Within DFT-r2SCAN, CdFeNbO5 (C2/c, no. 15) is found to have a magnetic moment of 0.00 μB per atom. RhCo2Ni (Pmm2, no. 25) (under uniaxial strain of +2.4% in the [010] direction) was studied in DFT-PBE, where its magnetic moment equals 1.21 μB per atom. Within DFT-PBE, RbCaNi4As4 (P4/mmm, no. 123) is found to have a magnetic moment of 0.00 μB per atom. Fe3NiN (Pm-3m, no. 221) was studied in RPBE, where its magnetic moment equals 1.53 μB per atom. Experimentally, it has a saturation moment per atom of 1.44 μB. BaPbRu2O6 (P42/mcm) was studied in DFT-HSE06, where its magnetic moment equals 0.40 μB per atom. MnRh2O4 (Fd-3m) (-1.2% biaxial strain in the (001) plane) was studied in DFT-PBEsol, where its magnetic moment equals 0.00 μB per atom. Within DFT (LDA), Mn3PtN (P-4m2) is found to have a magnetic moment of 0.00 μB per atom. PdCo (R-3m) was studied in vdW-DF-cx (remark: not the ground state), where its magnetic moment equals 0.00 μB per atom. Experiment gives PdCo (Fm-3m) a saturation moment per atom of 1.16 μB (extrapolated to 0 K and infinite field, magnetic induction). Cd4CoSe5 (R3m, no. 160) (pressure: 2 GPa) was studied in DFT-PBEsol, where its magnetic moment equals 0.24 μB per atom. Within DFT-PBEsol, KTiPCl (R3m) (on the lattice of KTiPBr) is found to have a magnetic moment of 0.25 μB per atom. Within DFT-PBEsol, antiperovskite Mn3GaC is found to have a magnetic moment of 0.78 μB per atom. In the lab, it shows a saturation moment per atom of 0.6622 μB (powder, in a saturating field, 4.2 K, high-field magnetisation). β-MnO2 ((001) in-plane biaxial strain of -1.5%, no out-of-plane cell relaxation) was studied in DFT-r2SCAN, where its magnetic moment equals 0.00 μB per atom.